Calculated properties

| formula | symmetry | method | bulk elastic modulus [GPa] | observed |
|---|---|---|---|---|
| cubic dirubidium selenide | - | r2SCAN+rVV10 | 16 | - |
| CrP4 | C2/c | DFT (PBEsol) | 139 | bulk modulus = 132.3 GPa (powder, X-ray diffraction in a diamond anvil cell) |
| La5PbTe4 | I4/m | r2SCAN+rVV10 | 58 | - |
| Co3Te8 | R-3 | r2SCAN meta-GGA | 56 | - |
| C18Ga17GeNb36 | P-6m2 | r2SCAN meta-GGA | 189 | - |
| As2CoNi | P-3m1 | r2SCAN meta-GGA | 151 | - |
| KSnBr3 | Pnma | r2SCAN+rVV10 | 20 | - |
| AgRuF7 | P21/c | r2SCAN+rVV10 | 25 | - |
| Cu2Li5Ni3O10 | P-1 | r2SCAN meta-GGA | 135 | - |
| Ag2BaCuO8V2 | P-1 | r2SCAN meta-GGA | 76 | - |
| AgCuHgS4Si | I-4 | r2SCAN+rVV10 | 76 | - |
| HfMg6O8 | Fm-3m | r2SCAN meta-GGA | 138 | - |
| Cu3La4Pt | Pmm2 | r2SCAN meta-GGA | 58 | - |
| iridium(IV) selenide (IrSe2) | Pnma | r2SCAN meta-GGA | 117 | - |
| HfO6Si2 | C2/c | r2SCAN+rVV10 | 106 | - |
| GaNTi2 | P6_3/mmc | DFT (PBEsol) | 172 | bulk modulus = 189 GPa (anvil cell compression) |